{"formula": "RbNaCuSb", "sg": "P21/m", "xc": "r²SCANh", "theoretical band gap [eV]": 0.95}
{"formula": "B2 TmAu", "xc": "HISS", "theoretical band gap [eV]": 0.00}
{"formula": "LuPtP", "sg": "P-6m2", "case": "(11-20) slab, 8.1 Å thick", "xc": "HSE06", "theoretical band gap [eV]": 0.00}
{"formula": "Pt4Cu3Sn", "sg": "I4/mmm", "case": "(100) slab, 8.0 Å thick", "xc": "r2SCAN", "theoretical band gap [eV]": 0.00}
{"formula": "Ru2IrSi3", "sg": "P4/mmm", "case": "(101) slab, 5.6 Å thick", "xc": "r2SCAN", "theoretical band gap [eV]": 0.00}
{"formula": "Sr2Ag2In", "sg": "C2/c", "case": "(100) surface, 10.2 Å film", "xc": "r²SCAN+D4", "theoretical band gap [eV]": 0.00}
{"formula": "ordered WSe0.5Te1.5", "sg": "Pmc21", "xc": "HSE06", "theoretical band gap [eV]": 1.29}
{"formula": "ordered ScTe0.5S0.5", "sg": "R3m", "case": "(11-20) slab, 7.5 Å thick", "xc": "v2-sregTM", "theoretical band gap [eV]": 0.00}
{"formula": "titanite-type CaAlSiO4F", "xc": "PBE0", "theoretical band gap [eV]": 7.99}
{"formula": "SrP2", "sg": "P21/c", "case": "(001) slab, 5.9 Å thick", "xc": "r2SCAN", "theoretical band gap [eV]": 0.62, "observed": "bulk SrP2 (P21/c): band gap = 1.3 eV (UV-vis spectroscopy)"}
{"formula": "HfZrTaSe6", "sg": "Cm", "xc": "r²SCAN+D3(BJ)", "theoretical band gap [eV]": 0.00}
{"formula": "Ti5Mo3", "sg": "Pmm2", "xc": "HSEsol", "theoretical band gap [eV]": 0.00, "observed": "Ti0.625Mo0.375 (alloy, bcc, Im-3m): band gap = 0 eV (a metal, no gap)"}
{"formula": "Ru2PdNiSi4", "sg": "Pm", "xc": "r2SCAN", "theoretical band gap [eV]": 0.00}
{"formula": "Ca3SeC3", "sg": "P-6m2", "xc": "HSE06", "theoretical band gap [eV]": 1.93}
{"formula": "ordered Ta0.5Nb0.5Mo", "sg": "P4/mmm", "case": "(110) slab, 6.8 Å thick", "xc": "HSE06", "theoretical band gap [eV]": 0.00}
{"formula": "ordered LaP0.2As0.8", "sg": "Immm", "xc": "HSE03+SOC", "theoretical band gap [eV]": 0.00}